Q: What does r2SCAN+rVV10 give for Lu(IO3)(OH)2 in P1?
A: The mass density is 4.91 g/cm³, the decomposition energy (negative if stable) is 76 meV/atom and the energy of cohesion is 4.33 eV/atom.

Task: estimate the r²SCAN result for RbCaIrH6 in P6_3mc, No. 186.
Answer: maximum thickness-extensional electromechanical coupling k_t² 14.6 %, d33,max 28.9 pC/N, piezoelectric coefficient e33 along the direction of its maximum 0.37 C/m², largest transverse piezoelectric stress coefficient e31,f of a film clamped in plane 0.36 C/m², maximum piezoelectric voltage constant g33 455.0 mV m/N and max. harvester FoM e31,f²/ε 2.0 GPa

Task: estimate the GGA-PBEsol result for SnPO3F in Cc, No. 9.
Answer: mean atomic volume 18.3 Å³/atom
When SnPO3F (P21/c) is measured, the volume is 14.88 Å³/atom (diffraction).

Task: estimate the r²SCAN result for Ga3AsSe2 in P3m1, No. 156.
Answer: electronic part of the relative permittivity at the r²SCAN level 8.10

Q: What does HSE06 give for tetragonal SrBi2Ta2O9?
A: The theoretical minimum direct band gap is 4.12 eV.
When SrBi2Ta2O9 (Cmc21) is measured, the band gap is 3.94 eV (photoconductivity).

Q: What does DD-r2SCANH with spin-orbit coupling give for KSrRhH6 in F-43m, No. 216?
A: The theoretical VBM–CBM gap is 5.54 eV.

Task: estimate the GGA-PBE result for Ti3W2Ga3H in P6_3/mcm, No. 193.
Answer: mass density 9.19 g/cm³, decomposition energy (negative if stable) 74 meV/atom, energy of cohesion 5.04 eV/atom and total density of states (TDOS) at EF 0.84 per eV per atom

Q: What does optB86b-vdW give for TaHSe2 in R3m, No. 160?
A: The net spin moment is 0.00 μ_B/atom.

Q: What does r2SCAN+rVV10 give for KH4ClF4 in C2?
A: The mass density is 2.08 g/cm³ and the energy of cohesion is 3.32 eV/atom.

Task: estimate the GW (G0W0 from r2SCAN) result for CaMg2P2 in P-3m1 (start: r²SCAN).
Answer: theoretical VBM–CBM gap 2.62 eV

Task: estimate the r²SCAN result for Pd3InH in Pm-3m, No. 221.
Answer: room-temperature resistivity 14.3 micro-ohm cm

Task: estimate the isotropic Eliashberg theory in PBEsol result for Ti2MoB2 in P4/mbm, No. 127.
Answer: isotropic Migdal–Eliashberg critical temperature 0.2 K

Task: estimate the rev-vdW-DF2 result for NaAcTi2O6 in R3, No. 146.
Answer: theoretical VBM–CBM gap 2.16 eV

Task: estimate the optB86b-vdW result for LiTaN2 in I4_1/amd, No. 141.
Answer: net spin moment 0.00 μ_B/atom

Task: estimate the r2SCAN, from the optical spectrum result for LuNiGa5 in P4/mmm.
Answer: plasma frequency ωp of the free electrons 6.11 eV

Q: What does r²SCAN give for Ca3GeTe4 in R3m, No. 160?
A: The hole effective mass in the heaviest direction is 0.55 mₑ, the valence-band DOS effective mass is 0.42 mₑ, the energy separation between the highest and second-highest valence bands at the VBM k-point is 1.18 eV, the smallest energy separation to the next band among states near the valence band maximum is 1.03 eV and the largest effective mass of either carrier type along any direction is 0.55 mₑ.